Measurements on unstrained VC (Fm-3m) find a volume of 9.14 Å³/atom (diffraction). Within LDA, rock-salt vanadium carbide in No. 225 (+2% isotropic strain within the (001) plane) is found to have a V/N of 8.8 A^3/atom.
In the lab, CdSnO3 (Pnma) shows a band gap of 3.0 eV (powder). perovskite cadmium metastannate was studied in PBE+D3(BJ), where its calculated E_gap equals 0.57 eV.
Ca2Zr2Se3Te3 in Amm2 was studied in LDA, where its V/N equals 29.6 A^3/atom.
Within r2SCAN, Sr3Mn2O8 in R-3m is found to have a highest spin magnetic moment among all atomic sites of 1.681 μB.
ScNO4 in No. 82 was studied in PBEsol (remark: doubtful), where its cell length c equals 4.470 Å.
Within GFN1-xTB (tight binding), In5PAs4 in I-4 (+2% biaxial strain in the (001) plane, other dimensions held) (remark: without LO-TO splitting) is found to have a top zone-centre optical mode of 305 1/cm.
Within rev-vdW-DF2, TiSn2S3Se3 in No. 8 is found to have a heat of formation of -0.66 eV per atom.
Nb2WSnSe8 in No. 44 was studied in LAK (remark: doubtful), where its electronic density of states near the Fermi level (within about 0.4 eV) equals 0.529 states/eV per atom.
magnesium zirconate (MgZrO3) in No. 161 was studied in HSE06, where its calculated E_gap equals 6.43 eV.
An ultrathin sheet of Mo3S4Se2 (isotropic in-plane strain of +0.5%) was studied in PBE (remark: doubtful), where its IP equals 5.96 eV.
Within r2SCAN, CaZn2 in P6/mmm (-2% biaxial strain in the (0001) plane) is found to have a cell parameter a of 4.349 Å, a cell length c of 3.924 Å, a volumetric mass density of 4.413 g/cm³, a mean NN distance of 2.736 Å, a shortest bond length from Zn to its first coordination sphere of 2.511 Å and a maximum first-shell Zn–neighbour separation r_max of 2.511 Å.
HfSSe in P3m1 was studied in LDA, where its heat of formation equals -1.60 eV per atom.